## C2 N4 Si1 [#224], nickel substituting for carbon, 1 out of 16
revPBE0 results
remark: doubtful: the cell isn't fully relaxed
computed maximum gap around the Fermi energy: 3.355 eV
computed occupied-unoccupied gap: 3.123 eV

## Ba2 Lu2 O5 [#46], phosphorus substituting for oxygen (site 1 of 3), 1 out of 20
HSE results
computed maximum gap around the Fermi energy: 2.027 eV
computed occupied-unoccupied gap: 2.027 eV
net spin magnetization integrated over the cell: 1 Bohr magnetons
maximum local spin moment: 0.565 Bohr magnetons

## Ga3 In1 P1 Sb3 [#38]
TASK results
computed maximum gap around the Fermi energy: 0.704 eV
computed occupied-unoccupied gap: 0.704 eV

## Cd1 Cl6 Cr1 Tl1 [#149], neutral cadmium-on-chlorine antisite, 27-atom host supercell
PBE0-1/3 results
computed maximum gap around the Fermi energy: 3.416 eV
computed occupied-unoccupied gap: 3.416 eV
net spin magnetization integrated over the cell: 10 Bohr magnetons
maximum local spin moment: 3.577 Bohr magnetons

## AgInSnTe4 [I-4], Ga substituting for Sn, 1 in 5
GGA-PBEsol results
computed maximum gap around the Fermi energy: 0.443 eV
computed occupied-unoccupied gap: 0.000 eV

## Ba4 Ga1 O8 Ta1 [#65]
HISS results
computed maximum gap around the Fermi energy: 5.469 eV
computed occupied-unoccupied gap: 5.469 eV

## Hg3 Mg1 Se4 [#215], bromine substituting for selenium, 1 out of 16
HSE results
computed maximum gap around the Fermi energy: 0.736 eV
computed occupied-unoccupied gap: 0.000 eV

## Cd1 Mg3 O7 Zn3 [#8]
GW (G0W0@PBEsol) results
computed maximum gap around the Fermi energy: 2.740 eV
computed occupied-unoccupied gap: 2.740 eV

## As3 Ga1 In5 P3 [#8]
HSE results
computed maximum gap around the Fermi energy: 0.913 eV
computed occupied-unoccupied gap: 0.913 eV

## Cd3 S4 Zn1 [#115]
HSE12 results
computed maximum gap around the Fermi energy: 2.614 eV
computed occupied-unoccupied gap: 2.614 eV

## Pb8 S5 Se3 [#2], neutral sulfur vacancy (site 2 of 3), 32-atom host supercell
HSE results
computed maximum gap around the Fermi energy: 0.268 eV
computed occupied-unoccupied gap: 0.268 eV

## ferroelectric LiTaO3 [R3c], Ni substituting for Li, 1 in 8
r²SCAN results
remark: doubtful: the moment doesn't fit the electron count, so bands are partly filled on this k-mesh
computed maximum gap around the Fermi energy: 2.398 eV
computed occupied-unoccupied gap: 0.000 eV
observed: undoped LiTaO3 (near-stoichiometric ferroelectric LiTaO3, R3c): optical gap 4.7 eV (UV-visible-NIR absorption)

## In1 Sb1 Se1 Te2, neutral selenium vacancy in a sheet, 35-atom host supercell
HSEsol results
computed maximum gap around the Fermi energy: 0.935 eV
computed occupied-unoccupied gap: 0.935 eV

## Mg1 N2 Sn1 [#33], niobium substituting for tin, 1 out of 8
HSE results
computed maximum gap around the Fermi energy: 2.442 eV
computed occupied-unoccupied gap: 0.000 eV
observed: undoped Mg1 N2 Sn1 (alloy, Fm-3m): band gap 2.3 eV

## Mo1 Se3 Te5 W3 [#8]
r2SCAN0 results
computed maximum gap around the Fermi energy: 1.792 eV
computed occupied-unoccupied gap: 1.792 eV

## Fr2 Ge1 P2 [#72], neutral germanium interstitial, 30-atom host supercell
HSE results
computed maximum gap around the Fermi energy: 1.294 eV
computed occupied-unoccupied gap: 1.294 eV

## Cu3 F1 S3 Te1 [#160]
HSE results
computed maximum gap around the Fermi energy: 1.253 eV
computed occupied-unoccupied gap: 1.253 eV

## Cd2 Mg1 Se3 [#12], thallium substituting for cadmium (site 1 of 3), 1 out of 12
LDA results
remark: doubtful
computed maximum gap around the Fermi energy: 0.286 eV

## I3 Na1 O8 [#81]
LDA results
computed maximum gap around the Fermi energy: 3.353 eV
computed occupied-unoccupied gap: 3.353 eV

## Bi1 Lu1 O6 Sr2 [#14], yttrium substituting for lutetium, 1 out of 4
LDA results
remark: doubtful
computed maximum gap around the Fermi energy: 2.125 eV

## Ga1 In7 Te8 [#5], neutral indium vacancy (site 4 of 5), 32-atom host supercell
HSE results
computed maximum gap around the Fermi energy: 0.228 eV
computed occupied-unoccupied gap: 0.000 eV

## I3 K2 Na1 [#71], neutral sodium vacancy, 30-atom host supercell
HSE results
computed maximum gap around the Fermi energy: 4.602 eV
maximum local spin moment: 0.080 Bohr magnetons

## As2 Cu2 K3 Rb1 [#6], zinc substituting for copper, 1 out of 8
HSE results
computed maximum gap around the Fermi energy: 1.270 eV
computed occupied-unoccupied gap: 0.000 eV

## Al3 As5 Ga3 P1 [#1]
HSE results
computed maximum gap around the Fermi energy: 2.014 eV
computed occupied-unoccupied gap: 2.014 eV